Simulation summary

Crystal  Space group  Case  Method  Remark  Result  expt.
CaTiAsBr  Pmm2  -  DFT-PBEsol  -  ΔHf -0.8 eV atom⁻¹  -
K2TiO3  Immm  -  MACE-MPA-0 (machine-learned potential)  without LO-TO splitting  highest-frequency Γ mode without LO–TO splitting 576 cm^-1  -
VPtSi  F-43m  -  DFT-r2SCAN  -  V/N 16 Å^3/atom  -
ordered InCl0.5Br0.5  -  freestanding sheet, +2% biaxial strain in its plane  DFT-PBE  -  hole effective mass (harmonic mean over directions) 0.438 mₑ; strain energy 1.182 meV/atom; mean in-plane 2D stress (positive = tensile) 0.360 N/m  -
ordered HgS0.75Se0.25  R-3m  at 1.5 GPa  PW91  -  DOS within ~0.2 eV of EF 0.382 states/eV per atom  -
TiMoSi2  Pmm2  +1.5% biaxial strain in the (001) plane  DFT-r2SCAN  -  distance from Mo to its farthest first-shell neighbor 3.163 angstrom; relative change in the (001) interplanar spacing -1.569 %  -
4H-ZnS  -  started as P63mc (form 2)  DFT-PBE  -  V/N 21 Å^3/atom  volume 19.81 Å³/atom (4-layer polytype, diffraction)
ordered Hf0.75Zr0.25O2  P-4m2  -  HSE06@PBE  -  theoretical VBM–CBM gap 6.4 eV  -
PtFe  Pm-3m  on the lattice of MnFe  WC  -  magnetic moment 1.1 Bohr magnetons per atom  unstrained PtFe (L1_0, P4/mmm): saturation moment per atom 1.7 μB (approximate value, magnetometry)
FeCo4Ni3  P3m1  -  PET-OMat-S (machine-learned potential)  -  ΔHf 0.0 eV atom⁻¹  -
Pb6SSe3Te2  P3m1  -  DFT-PBEsol  -  Debye temperature derived from elastic moduli 200.1 K  -
Si2CGe  Cm  +2% biaxial strain in the (001) plane, other dimensions held  CHGNet 0.3.0 (machine-learned potential)  doubtful: it relaxed to a cell whose proportions differ from the given one's by over 8%  strain energy 10.87 meV/atom; mean in-plane stress (negative in compression) 5.790 GPa  -
NbW2Ge6  C222  -  DFT-PBE  -  DOS within ~0.2 eV of EF 0.329 states/eV per atom  -
AuPb4  Fd-3m  -  SevenNet-l3i5 (machine-learned potential)  -  ΔE relative to Ccce 256.5 meV/atom  -
Sr2FeVO6  P4/mmm  at 8 GPa  DFT-PBE  -  magnetic moment 0.3 Bohr magnetons per atom  -
Sn  Cmmm  -  PBEsol+D3(BJ)  doubtful: it relaxed to a cell whose proportions differ from the given one's by over 8%  theoretical VBM–CBM gap 0.0 eV  Sn (α (gray tin)): band gap 0.0 eV
Ba2TiVS6  P-3m1  +1% biaxial strain in the (0001) plane  DFT-PBE  -  magnetic moment 0.0 Bohr magnetons per atom  -
NaLiNb2O6  R3  -3% uniaxial strain along [0001]  SevenNet-0 (machine-learned potential)  -  V/N 12 Å^3/atom  -
NiAs-type MoN  P63/mmc  -  DFT (LDA)  -  DOS within ~0.2 eV of EF 0.765 states/eV per atom; mean magnitude of the group velocity on the Fermi surface 3.796 10⁵ m/s  -
Ti2TaVC4  C2/m  -4.5% biaxial strain in the (001) plane  PW91  -  theoretical VBM–CBM gap 0.0 eV  -
BaSr2Ti3O9  Cmmm  -  revPBE  -  V/N 13 Å^3/atom  -
Li2CdSiS4  I-4  -3% uniaxial strain along [001]  DFT-PBE  without LO-TO splitting  highest-frequency Γ mode without LO–TO splitting 494 cm^-1  -
Ca2TiCrO6  P4/mmm  -  PET-OMat-S (machine-learned potential)  without LO-TO splitting  highest-frequency Γ mode without LO–TO splitting 779 cm^-1  -
NiCr2O4  Imma  -  PET-OMat-S (machine-learned potential)  doubtful  GH 53.45 GPa; E_VRH 145.1 GPa; VRH Poisson's ratio 0.358; aggregate compressional wave velocity VP 6.980 km s⁻¹; vt (polycrystal) 3.285 km s⁻¹; Debye temperature derived from elastic moduli 497.1 K  -